Calculated properties

rhombohedral SnAg<sub>5</sub> [R32]
functional: r²SCAN+D3(BJ)
average volume per atom: 17.8 Å³ per atom

tetragonal CoFe<sub>2</sub>Ge [P4/mmm], +0.5% biaxial strain in the (100) plane
functional: DFT-HSE06
net magnetization: 2.01 Bohr magnetons per atom
lab value: unstrained CoFe2Ge (F-43m): saturation moment per atom = 1.35 μB (polycrystal, 5 K, SQUID magnetometry at 5 T)